{"formula": "monoclinic SrTiO3", "sg": "P2_1/m", "case": "[001] axis strained uniaxially by +3%", "measured": "unstrained SrTiO3 (cubic perovskite, Pm-3m): highest zone-centre phonon 546 cm⁻¹ (earlier experimental reports)", "xc": "DFT-PBEsol", "remark": "without LO-TO splitting", "ω_max(Γ) [1/cm]": 835}
{"formula": "orthorhombic Y2AlN3", "sg": "Immm", "case": "ε_biax = +2.4% in the (010) plane, all other strains zero", "xc": "DFT-r2SCAN", "remark": "without LO-TO splitting", "ω_max(Γ) [1/cm]": 554}